Calculations on Na5Pd3Pb4 (P-62m) with DFT (r2SCAN) yield a density of 7.06 g/cm³, an energy above competing phases of -11 meV/atom and a states at Fermi level of 0.40 per eV per atom. Calculations on LiPbF3 (P63mc) with r²SCAN+rVV10 yield a volume of 11.9 Å³ per atom. With hybrid DFT (HSE06), we obtain for monoclinic strontium bromide iodide (P2_1/c) a calculated least direct gap of 4.94 eV. In the lab, SrIBr (Pnma) shows an optical gap of 5.7 eV (78 K). With DFT (r2SCAN), we obtain for CsRbCr2Cl6 (P21) an energy of formation of -1.78 eV per atom. Calculations on tetragonal Mn2Th4As3N4 (I4/mmm) with DFT (r2SCAN) yield a density of 8.49 g/cm³, an energy above competing phases of 2 meV/atom, a cohesive energy of 6.00 eV/atom and a states at Fermi level of 0.20 per eV per atom. Calculations on scheelite-type sodium lanthanum tungstate (I-4) with DFT (r2SCAN) yield a density of 6.57 g/cm³, an energy above competing phases of -33 meV/atom and a cohesive energy of 6.39 eV/atom. With DFT (r2SCAN), we obtain for orthorhombic lithium magnesium rhodium antimonide LiMg2Rh2Sb (Amm2) a largest atomic moment of 0.30 μB, a magnetisation of 0.07 T, a size of the spin polarisation at Fermi level of 15 % and a lead of parallel spins over the best other order of 7 meV per magnetic atom. With r²SCAN+D4, we obtain for monoclinic Hg3SeS2 (C2) a net moment of 0.00 μB per atom. With r²SCAN+rVV10, we obtain for fluorite-type strontium chloride an energy of formation of -2.92 eV per atom. Experiment gives SrCl2 (Fm-3m) a formation enthalpy of -829 kJ/mol (298 K). Calculations on orthorhombic potassium platinum arsenide K2PtAs2 (Pnma) with mBJ yield a calculated excess of the least direct gap over the band gap in mBJ of 0.07 eV. Calculations on tetragonal rubidium strontium sulfide Rb2SrS4 (I-42d) with DFT (r2SCAN) yield a net moment of 0.00 μB per atom. Calculations on CrVO4 (P43) (transition: Curie) with r²SCAN+U fit to orders, Monte Carlo yield a Curie temperature by the fit to orders of 67 K. Calculations on tetragonal Cs2C(CN) (I4/mmm) with hybrid DFT (HSE06) yield a calculated band gap of 3.60 eV. With r²SCAN+U, we obtain for tetragonal barium iron oxide Ba4Fe2O7 (P4/mmm) a net moment of 0.00 μB per atom. Calculations on monoclinic thallium(III) fluoride (C2) (non-spin-polarized) with r²SCAN+rVV10 yield an energy of formation of -1.99 eV per atom. In experiments on TlF3 (Pnma), the formation enthalpy is -136.9 kcal/mol, or -1.484 eV/atom (298 K). Calculations on Ba4SnS5 (I4) with r²SCAN+rVV10 yield a density of 4.39 g/cm³, an energy above competing phases of 41 meV/atom and a cohesive energy of 4.82 eV/atom.